Calculated properties

BiLi5O5 in C2/m
functional: MACE-MPA-0 (machine-learned potential)
lowest zone-centre optic mode frequency (negative when imaginary): 82.13 1/cm

ruthenium, biaxial ε∥ = +1.6%, (0001) plane
functional: CHGNet 0.3.0 (machine-learned potential)
lowest zone-centre optic mode frequency (negative when imaginary): 97.49 1/cm

NaLaBaS3 in Cmcm
functional: MACE-MPA-0 (machine-learned potential)
lowest zone-centre optic mode frequency (negative when imaginary): 13.23 1/cm

GaInAg4B2S8 in C2
functional: MACE-MPA-0 (machine-learned potential)
lowest zone-centre optic mode frequency (negative when imaginary): 41.18 1/cm

B7As3Sb4 in R3
functional: PET-MAD-S 1.6 (machine-learned potential)
lowest zone-centre optic mode frequency (negative when imaginary): 137.0 1/cm

CuB2SiO6 in R-3
functional: CHGNet 0.3.0 (machine-learned potential)
lowest zone-centre optic mode frequency (negative when imaginary): 154.6 1/cm

GaCoMoC in P-6m2
functional: HISS
lowest zone-centre optic mode frequency (negative when imaginary): 89.00 1/cm

As2S2Se in R3m
functional: PET-OMAD-S+D3(BJ) (machine-learned potential)
lowest zone-centre optic mode frequency (negative when imaginary): 67.62 1/cm

Co2Ru2NbZr in Imm2
functional: DFT-PBEsol
lowest zone-centre optic mode frequency (negative when imaginary): -78.01 1/cm

AlLiPdSc in I-4m2
functional: BEEF-vdW
lowest zone-centre optic mode frequency (negative when imaginary): 160.0 1/cm

C10HgMn2O10 in P-1
functional: rVV10
lowest zone-centre optic mode frequency (negative when imaginary): 45.86 1/cm

NiSrF4 in Cmcm
functional: MACE-MPA-0 (machine-learned potential)
lowest zone-centre optic mode frequency (negative when imaginary): -113.7 1/cm

Cu3Tl2Se4 in Fmmm
functional: MACE-MPA-0 (machine-learned potential)
remark: doubtful: it relaxed to a cell whose proportions differ from the given one's by over 8%
lowest zone-centre optic mode frequency (negative when imaginary): 16.12 1/cm

AgPd2Mg in F-43m
functional: EAM (force field)
lowest zone-centre optic mode frequency (negative when imaginary): 126.8 1/cm

TiZnAl in P63/mmc
functional: DFT-HSE06
lowest zone-centre optic mode frequency (negative when imaginary): 97.20 1/cm

AlInAs2 in P3m1
functional: DFT (LDA)
lowest zone-centre optic mode frequency (negative when imaginary): 51.59 1/cm

Pb4ZnS4Se in P1
functional: PET-OMat-S (machine-learned potential)
lowest zone-centre optic mode frequency (negative when imaginary): 37.84 1/cm

Pb2SiTeSe3 in P2_1/m
functional: PET-MAD-S 1.6 (machine-learned potential)
lowest zone-centre optic mode frequency (negative when imaginary): -51.22 1/cm

W2CdSrO8 in I-4
functional: PET-MAD-S 1.6 (machine-learned potential)
lowest zone-centre optic mode frequency (negative when imaginary): 76.06 1/cm

Zr4NO in I4_1md
functional: MACE-MPA-0 (machine-learned potential)
lowest zone-centre optic mode frequency (negative when imaginary): 45.55 1/cm

sodium selenate in Cmcm, in the unit cell of Na2SO4
functional: DFT-PBEsol
lowest zone-centre optic mode frequency (negative when imaginary): -81.44 1/cm
⟨ε∞⟩: 2.655
static refractive index n(0) averaged over directions: 1.629
observed: unstrained Na2SeO4 (Fddd): refractive index 1.534 (powder, at 589 nm, greatest principal value, grain immersion)

LaNb2Al4 in I4/mmm
functional: DFT-PBEsol
lowest zone-centre optic mode frequency (negative when imaginary): 110.7 1/cm

SnMg5S4Te2 in P3m1
functional: MACE-MPA-0+D3(BJ) (machine-learned potential)
lowest zone-centre optic mode frequency (negative when imaginary): -30.17 1/cm

ZnAu2SiS4 in I-4
functional: DFT-PBEsol
lowest zone-centre optic mode frequency (negative when imaginary): -25.73 1/cm